We ran DFT (PBEsol) on calcium hexaboride (Pm-3m, No. 221) and found that its shear modulus is 84 GPa and its Young's modulus is 213 GPa. In the lab, it shows a Young's modulus of 451 GPa (CaB6 type). When C40 titanium disilicide (P6222, No. 180) is calculated with DFT (PBEsol), the shear modulus is 125 GPa and the Young's modulus is 295 GPa. When TiSi2 (Fddd) is measured, the shear modulus is 116.9 GPa (single crystal, Hill average of Nakamura's measured elastic constants) and the Young's modulus is 258.9 GPa (293 K). We ran r2SCAN meta-GGA on HfCoGa (P-62m) and found that its shear modulus is 80 GPa and its Young's modulus is 205 GPa. When Ge1 Sn1 Tb1 (Cmcm, No. 63) is calculated with r²SCAN+rVV10, the shear modulus is 48 GPa and the Young's modulus is 118 GPa.